Simulation summary

crystal & space group & system & method & remark & result & measured \\
\hline
Ga2In2P3Sb & Amm2, No. 38 & -1.6% [100] uniaxial strain & r2SCAN meta-GGA & - & mean atomic volume 24.8 Å³/atom & - \\
NbZr2HfO8 & Pmm2, No. 25 & under biaxial strain of +3.6% in the (001) plane, other dimensions fixed & DFT (PBE) & - & mean distance to the closest neighbouring atom 2.097 Å; shortest O–X distance (X in the first shell) 2.080 Å; distance from oxygen to the furthest atom in its first coordination sphere 2.107 Å & - \\
Mn3CoLi2O8 & R3m, No. 160 & (0001) biaxial strain, ε = +1% & HSEsol & - & calculated bandgap energy 1.86 eV & - \\
TiTa2NbC4 & Cm & +3% biaxial strain in the (010) plane & DFT (PBEsol) & - & mean atomic volume 11.2 Å³/atom & - \\
ZrPtS2Se2 & - & sheet & r2SCAN meta-GGA & - & calculated bandgap energy 0.80 eV & - \\
aluminium nitride & F-43m, No. 216 & -1% [001] uniaxial strain & DFT (PBE) & without LO-TO splitting & highest-frequency Γ mode without LO–TO splitting 642 cm⁻¹ & AlN (F-43m): highest zone-centre phonon = 646 cm⁻¹ (film, infrared spectroscopic ellipsometry) \\
CuAu-ordered Ga0.5Al0.5As & P-4m2, No. 115 & - & DFT (PBEsol) & - & isotropic aggregate VP 5.298 km s⁻¹; transverse wave speed cT in a polycrystalline solid 3.029 km s⁻¹; Debye temperature ΘD from the average sound velocity 353.3 K & - \\
Cu2La & P6/mmm, No. 191 & - & WC & - & calculated bandgap energy 0.00 eV & - \\
chalcopyrite silver gallium disulfide & I-42d, No. 122 & (001) biaxial strain, ε = +1% & PET-OMAD-S (machine-learned potential) & - & mean atomic volume 21.1 Å³/atom & unstrained AgGaS2 (I-42d): volume = 21.15 Å³/atom (diffraction) \\
rhombohedral LaAlO3 & R-3c & +1% biaxial strain in the (0001) plane & PET-OMat-S+D3(BJ) (machine-learned potential) & - & mean atomic volume 11.0 Å³/atom & unstrained LaAlO3 (R-3c): volume = 11.05 Å³/atom (diffraction) \\
MgCdSnGeO6 & R3 & +2% uniaxial strain along [1-100] & DFT-LDA & - & direction-averaged hole mass mh (harmonic mean) 1.990 m_0 & - \\
Fe2AsBr & P-6m2, No. 187 & - & DFT (PBEsol) & - & electronic DOS in a window of about ±0.2 eV centered on the Fermi energy 1.022 states/eV per atom; average band velocity magnitude at EF 2.160 10⁵ m/s; spin polarisation of the electronic states near the Fermi level -38.04 %; largest on-site spin moment 1.943 μB & - \\
Fe3Mn & R-3m, No. 166 & - & DFT (PBEsol) & - & formation enthalpy 0.06 eV atom⁻¹ & - \\
HfSSe & C2/m, No. 12 & - & PBE+D3(BJ) & - & wavenumber of the lowest-lying optical phonon at the Brillouin zone centre (negative if imaginary) 55.09 cm⁻¹ & - \\
cubic calcium difluoride & - & strained +4.5% in shear between [001] and [110] & r2SCAN meta-GGA & - & static dielectric constant κ 7.2 & unstrained CaF2 (fluorite, Fm-3m): static permittivity = 6.8 (298 K, colourless) \\
ordered In0.75Ga0.25N & P3m1, No. 156 & under biaxial strain of +3.6% in the (10-10) plane, other dimensions fixed & DFT (PBE) & - & mean distance to the closest neighbouring atom 2.138 Å; shortest N–X distance (X in the first shell) 2.003 Å; distance from nitrogen to the furthest atom in its first coordination sphere 2.273 Å & - \\